First-principles data

RuPtIr4Si6 (I-42m) | DFT-PBEsol | mean atomic volume 16 Å³/atom
TaMoCo4Ni2 (Amm2) | PET-OMat-S (machine-learned potential) | mean atomic volume 12 Å³/atom
TaWTi2Si4 (Pmm2) | DFT-PBEsol | mean atomic volume 15 Å³/atom
3R-moly disulfide (R3m), biaxial ε_∥ = -2%, (0001) plane | PBE+D3(BJ) | mean atomic volume 17 Å³/atom [experimental value: unstrained MoS2 (R3m): volume 17.61 Å³/atom (diffraction)]
Pt5NiGe3Si (Amm2) | MACE-MPA-0 (machine-learned potential) | mean atomic volume 16 Å³/atom
PbCdTe2 (R-3m) | PET-OMAD-S (machine-learned potential) | mean atomic volume 30 Å³/atom
Cs2ScTlCl6 (Fm-3m), +1.6% biaxial strain in the (001) plane | DFT (LDA) | mean atomic volume 32 Å³/atom
Pb2CGe (P-4m2) | DFT-PBEsol | mean atomic volume 25 Å³/atom
In4GaP3Sb2 (R3m), biaxial ε_∥ = -3%, (11-20) plane | WC | mean atomic volume 27 Å³/atom
yttrium monoaluminate (YAlO3) (Imma), uniaxial strain ∥ [100]: -0.75% | PET-OMAD-S (machine-learned potential) | mean atomic volume 10 Å³/atom [experimental value: unstrained YAlO3 (P63/mmc): volume 12.34 Å³/atom (diffraction)]
TiSnS4 (I-4) | DFT-PBEsol | mean atomic volume 25 Å³/atom
MnNi2 (I4/mmm) | DFT-PBE | mean atomic volume 12 Å³/atom
anatase titanium(IV) oxide, under 6 GPa | DFT (r2SCAN) | mean atomic volume 11 Å³/atom [experimental value: TiO2 (I41/amd) at ambient pressure: volume 12.01 Å³/atom (diffraction)]
Li2NbBiO6 (R3), uniaxial strain ∥ [0001]: +1% | MACE-MPA-0 (machine-learned potential) | mean atomic volume 13 Å³/atom
NaLaPd10 (P6/mmm) | PET-OMat-S (machine-learned potential) | mean atomic volume 19 Å³/atom
tricesium bismuthide (Cs3Bi) (Fm-3m), under 2 GPa | DFT-PBEsol | mean atomic volume 42 Å³/atom